First-principles data

## Bi3Sb2Se (C2/m)
DFT (PBEsol) results
calculated bandgap energy: 0.0 eV

## CaLaCo$_4$As$_4$ (#123), (101) surface plane, film thickness 3.7 Å
HSE06 hybrid DFT results
calculated bandgap energy: 0.0 eV

## HfVO$_4$ (#47)
r2SCAN meta-GGA results
calculated bandgap energy: 0.0 eV

## CdZrF6 (Fm-3m), (001) surface, 4.2 Å film
GW (G0W0@r2SCAN) results
calculated bandgap energy: 9.5 eV

## YTi6Sn4 (R-3m), (10-11) surface, 14.5 Å film
r2SCAN meta-GGA results
calculated bandgap energy: 0.0 eV

## NbPo$_2$H (#160), two-dimensional crystal, 1L
HISS results
calculated bandgap energy: 1.7 eV

## HfZrIr$_4$Zn$_2$ (#119)
DFT-LDA results
calculated bandgap energy: 0.0 eV

## IrRhZnGa (#216), (110) surface plane, film thickness 6.3 Å
DFT (PBEsol) results
calculated bandgap energy: 0.0 eV

## Sn4PtS9Se (Cm), sheet, 2 layers
HISS results
calculated bandgap energy: 2.6 eV

## Ti$_5$Ru$_6$As (#71), (001) surface plane, film thickness 19.3 Å
HSE06 hybrid DFT results
calculated bandgap energy: 0.0 eV

## MgRh2Si (Fm-3m), (110) surface, 8.4 Å film
HSE06 hybrid DFT results
calculated bandgap energy: 0.0 eV

## RuPd$_2$NiGe$_2$ (#137), (001) surface plane, film thickness 6.4 Å
HSE06 hybrid DFT results
calculated bandgap energy: 0.0 eV

## BaPd$_2$Ge (#194)
DFT (PBEsol) results
calculated bandgap energy: 0.0 eV

## Hf$_2$Ni$_3$ (#64)
HSE06 hybrid DFT results
calculated bandgap energy: 0.0 eV

## AuTlS$_2$ (#127), (100) surface plane, film thickness 3.7 Å
HSE06 hybrid DFT results
calculated bandgap energy: 1.2 eV

## YRhAu$_2$ (#119), (100) surface plane, film thickness 12.5 Å
DFT (PBEsol) results
calculated bandgap energy: 0.0 eV

## LaCuO$_3$ (#57), (010) surface plane, film thickness 12.6 Å
DFT (PBEsol) results
calculated bandgap energy: 0.6 eV

## 2H-WTe$_2$ (#194), two-dimensional crystal, N = 2 layers
PBE0@PBE results
calculated bandgap energy: 2.1 eV
experiment: WTe2 (1T', 6-layer polytype): band gap = 0.06 eV (quantum spin Hall monolayer on bilayer graphene/6H-SiC, scanning tunneling spectroscopy)

## CuGa$_2$Te$_4$ (#111)
HSE06 hybrid DFT results
calculated bandgap energy: 0.0 eV

## InAlAsSb (#59), (100) surface plane, film thickness 22.5 Å
HISS results
calculated bandgap energy: 0.0 eV

## CaMgLa$_2$ (#99), (110) surface plane, film thickness 10.4 Å
r2SCAN+SOC results
calculated bandgap energy: 0.0 eV

## Cu3Si (Pm-3m), (111) surface, 10.4 Å film
HSE03 results
calculated bandgap energy: 0.0 eV

## NbSn$_2$ (#139), (001) surface plane, film thickness 4.6 Å
PBEsol+DMFT results
calculated bandgap energy: 0.0 eV
experiment: bulk NbSn2 (Fddd): band gap = 0 eV (a metal, no gap)

## Ta$_3$B$_2$, film with its surfaces parallel to the (101) planes, around 9 angstroms thick, outermost tantalum swapped out for vanadium
r2SCAN meta-GGA results
calculated bandgap energy: 0.0 eV